At the DFT-LDA level, Ni2Al (space group P-3m1) (+1% biaxial strain in the (11-20) plane) shows a density of states within about 0.2 eV of the Fermi level of 0.518 states/eV per atom, an energy relative to the unstrained cell of 2.477 meV/atom and a mean in-plane stress, positive in tension of 3.626 GPa. According to SevenNet-0 (machine-learned potential), Na<sub>2</sub>NiVO<sub>4</sub> (space group C2/m) has a bulk modulus of 102 GPa. At the GGA-PBE level, Pt2AlO4 (space group Fd-3m) (on the lattice of Ni2AlO4) shows a mean distance to the nearest neighbour of 1.804 Å and a mean distance from the Pt site to its 6 nearest neighbours of 2.088 Å. According to GGA-PBEsol, AlTaO4 (space group P-4m2) has a calculated band gap of 3.0 eV. According to GGA-PBEsol, C15 ZrFe<sub>2</sub> has a density of states within about 0.2 eV of the Fermi level of 0.854 states/eV per atom, a spin polarisation near the Fermi level of -14.40 % and a largest spin moment on one atom of 1.739 μB. Experimentally, it has an ordered moment of 1.56 μB (MgCu2 type, for Fe). According to r²SCAN, Pb3SnNb2O9 (space group P4/mmm) (on the lattice of Pb3SnTi2O9) has a density of states within about 0.4 eV of the Fermi level of 0.262 states/eV per atom. According to GGA-PBEsol, LaPdSn (space group F-43m) has an energy of formation of -0.8 eV per atom. At the HSE level, Zr<sub>3</sub>Si<sub>3</sub>N<sub>8</sub> (space group P-6) (constrained to the Ti<sub>3</sub>Si<sub>3</sub>N<sub>8</sub> lattice) shows a calculated band gap of 2.3 eV. According to GGA-PBEsol, InGaPSb (space group P3m1) (constrained to the InGaAsSb lattice) has a mean distance to the nearest neighbour of 2.525 Å and a mean distance from the P site to its 4 nearest neighbours of 2.568 Å. According to DFT-LDA, Ti2V2CN (space group I-4m2) has a density of states within about 0.2 eV of the Fermi level of 0.591 states/eV per atom. According to GGA-PBEsol, NiInSn (space group Amm2) has a density of 8.545 g/cm³, a mean distance to the nearest neighbour of 2.705 Å, a lattice constant a of 3.006 Å, a lattice constant b of 3.135 Å, a lattice constant c of 12.05 Å and a mean distance from the Ni site to its 12 nearest neighbours of 2.831 Å. At the r²SCAN level, RbCa<sub>2</sub>V<sub>3</sub>O<sub>10</sub> (space group P4/mmm) shows a net moment of 0.0 μB per atom. At the PET-OMAD-S (machine-learned potential) level, In2Ga5As7 (space group R3m) (+2% biaxial strain in the (0001) plane) shows a volume of 25 Å³ per atom. At the MACE-MPA-0 (machine-learned potential) level, AlNbO<sub>4</sub> (aluminum niobate) (space group P-4m2) (remark: doubtful: the cell is unstable against strain in DFT) shows an elastic constant C11 of 332.0 GPa, an elastic constant C12 of 256.9 GPa, an elastic constant C13 of 78.20 GPa, an elastic constant C33 of 265.2 GPa and an elastic constant C44 of -426.2 GPa. At the GFN1-xTB (tight binding) level, bct Sn (space group I4/mmm) (+2.4% biaxial strain in the (110) plane) (remark: doubtful: it relaxed to a cell whose proportions differ from the given one's by over 8%) shows an energy relative to the unstrained cell of 9.027 meV/atom and a mean in-plane stress, positive in tension of 2.440 GPa. At the MS2 level, tetragonal potassium niobate shows an energy of formation of -2.6 eV per atom. In experiments on KNbO3 (orthorhombic perovskite, Amm2), the formation enthalpy is -1336 kJ/mol, or -2.769 eV/atom (powder, 298 K, oxide melt solution calorimetry with thermochemical cycle). According to GGA-PBEsol, Mn<sub>2</sub>TeO<sub>6</sub> (space group P4<sub>2</sub>/mnm) (-3% [110] uniaxial strain) has a largest spin moment on one atom of 2.916 μB, an energy relative to the unstrained cell of 10.62 meV/atom and a uniaxial stress, positive in tension of -10.72 GPa. At the SCAN level, MnI<sub>2</sub> (manganese(II) iodide) (space group C2/m) (+1.6% [010] uniaxial strain) shows a calculated band gap of 2.3 eV. Experiment gives MnI2 (P-3m1) a band gap of 4.4 eV (film, 1 layer, scanning tunnelling microscopy and spectroscopy). According to DFT-LDA, SnSb (tin antimonide) (space group P6/mmm) (at p = 3 GPa) (remark: without LO-TO splitting) has a top optical phonon of 150 cm⁻¹. According to GGA-PBEsol, ZrSnS<sub>4</sub> (space group P-4m2) has a volume of 21 Å³ per atom. According to GGA-PBE, LaYO<sub>3</sub> (lanthanum yttrium oxide) (space group P3m1) (at p = 5 GPa) has a volume of 15 Å³ per atom. According to PBEsol+D3(BJ), In4TeSeS2 (space group P3m1) has a volume of 27 Å³ per atom. According to GGA-PBEsol, LaYAl<sub>2</sub>O<sub>6</sub> (space group Imm2) has a volume of 11 Å³ per atom. At the PW91 level, InGaSb<sub>2</sub> (space group P4/mmm) shows a density of states within about 0.2 eV of the Fermi level of 0.506 states/eV per atom and a mean Fermi velocity of 9.195 10⁵ m/s. At the GFN1-xTB (tight binding) level, AgCuHgI4 (space group P222) (+0.8% biaxial strain in the (100) plane) shows a lowest optical phonon at the zone centre (negative if imaginary) of 42.75 cm⁻¹. According to SevenNet-l3i5 (machine-learned potential), ScYSi2O7 (space group C2) (on the lattice of ScInSi2O7) (remark: without LO-TO splitting) has a top optical phonon of 1044 cm⁻¹. At the r²SCAN level, AlGa<sub>3</sub>P<sub>3</sub>N (space group R3m) shows a mean electron mass of 0.22 electron masses. At the GGA-PBEsol level, TiTaCoAl<sub>3</sub> (space group Amm2) shows a volume of 15 Å³ per atom. According to GGA-PBE, TaNbS<sub>2</sub>Se<sub>2</sub> (space group P3m1) (remark: doubtful: it includes the strain energy of another functional's geometry) has an energy of formation of -1.0 eV per atom. At the optB86b-vdW level, TaCrN2 (space group P4/mmm) (+4.5% biaxial strain in the (001) plane) shows a volume of 11 Å³ per atom. According to GLLB-SC, InAlP2 (space group P3m1) (+3% uniaxial strain along [1-100]) has a mean electron mass of 0.42 electron masses. According to GGA-PBEsol, Re<sub>4</sub>As<sub>6</sub>S<sub>3</sub> (space group R3m) (-1% [11-20] uniaxial strain) (remark: doubtful) has a density of states within about 0.4 eV of the Fermi level of 0.094 states/eV per atom.